Calculated properties

[DFT (PBEsol)] MnGe (P6/mmm), non-spin-polarized: average volume per atom = 14.0 Å3/atom
[rSCAN] cubic antiperovskite Ba3SnO: average volume per atom = 33.0 Å3/atom; vs experiment: volume = 32.34 Å³/atom (diffraction)